thallium tin fluoride (Tl$_{2}$SnF$_{6}$) in P$\bar{3}$m1 by GGA-PBE => lattice constant a 6.187 Å, lattice constant c 5.001 Å, density 6.426 g/cm³, mean distance to the nearest neighbour 2.230 Å, mean distance from Tl to its 12 nearest neighbours 3.135 Å; vs measured: a = 6.09, c = 4.878 Å (powder X-ray diffraction)
RuFe2Ni in P4/mmm by GGA-PBE => lattice constant a 2.977 Å, lattice constant c 5.564 Å, density 9.141 g/cm³, mean distance to the nearest neighbour 2.506 Å, shortest distance between two atoms 2.488 Å
Nb$_{2}$CP in P6$_{3}$/mmc, Br substituting for P (Br$_{P}$), 1 in every 8 substituted by r²SCAN => lattice constant a 3.324 Å, lattice constant c 11.59 Å, mean distance from the doped site to its 6 nearest neighbours 2.728 Å, change in volume per atom 1.592 %
NiAs-type chromium antimonide in P6$_{3}$/mmc by GGA-PBE => lattice constant a 4.008 Å, lattice constant c 5.852 Å, density 7.088 g/cm³, mean distance to the nearest neighbour 2.738 Å, shortest distance between two atoms 2.738 Å; vs measured: a = 4.118, c = 5.471 Å (NiAs type), density = 7.11 g/cm³ (hexagonal, 298 K)
sodium tantalum sulfide (NaTaS$_{3}$) in Pm$\bar{3}$m by LDA => lattice constant a 4.747 Å, density 4.658 g/cm³, mean distance to the nearest neighbour 2.570 Å, mean distance from S to its 2 nearest neighbours 2.374 Å
hexagonal molybdenum disilicide by r²SCAN => lattice constant a 4.587 Å, lattice constant c 6.578 Å, density 6.322 g/cm³, mean distance to the nearest neighbour 2.556 Å, shortest distance between two atoms 2.550 Å; vs measured: a = 4.596, c = 6.55 Å (β, CrSi2 type), density = 6.32 g/cm³ (β, CrSi2 type)
ordered CdSe$_{0.5}$Te$_{0.5}$ in P3m1, Sb substituting for Te (Sb$_{Te}$), 1 in every 9 substituted by GGA-PBE => lattice constant a 4.517 Å, lattice constant c 7.471 Å, mean distance from the doped site to its 4 nearest neighbours 2.782 Å, change in volume per atom -0.235 %
tetragonal WSi2 in I4/mmm by GGA-PBE => lattice constant a 3.230 Å, lattice constant c 7.866 Å; vs measured: a = 3.21, c = 7.88 Å (tetragonal)
tungsten molybdenum silicide (W$_{2}$MoSi$_{6}$) in C222, Nb substituting for Mo (Nb$_{Mo}$), 1 in every 4 substituted by r²SCAN => lattice constant a 4.606 Å, lattice constant b 7.971 Å, lattice constant c 6.577 Å, mean distance from the doped site to its 10 nearest neighbours 2.631 Å, change in volume per atom 0.669 %
tantalum vanadium oxide (TaVO$_{4}$) in Cmmm, Cl substituting for O (Cl$_{O}$) (next to 1 Ta and 2 V), x_Cl = 6.25% by GGA-PBEsol => lattice constant a 6.786 Å, lattice constant b 6.627 Å, lattice constant c 3.017 Å, mean distance from the doped site to its 3 nearest neighbours 2.364 Å, change in volume per atom 4.028 %
Mo3CP2 in R32, B substituting for C, 1 in 4 by GGA-PBEsol => lattice constant a 5.402 Å, lattice constant c 9.192 Å, mean distance from the doped site to its 6 nearest neighbours 2.359 Å, change in volume per atom 0.562 %
body-centered cubic tungsten by r²SCAN => lattice constant a 3.173 Å, mean distance to the nearest neighbour 2.748 Å, mean distance from W to its 8 nearest neighbours 2.748 Å; vs measured: a = 3.16 Å (bcc, pyrolytic deposit)